First-principles data

scheelite-type strontium molybdate (+4.5% biaxial strain in the (100) plane) was studied in r2SCAN meta-GGA (remark: without LO-TO splitting), where its highest-frequency Γ mode without LO–TO splitting equals 896 cm⁻¹. In the lab, unstrained SrMoO4 (I41/a) shows a highest zone-centre phonon of 888 cm⁻¹ (spontaneous Raman).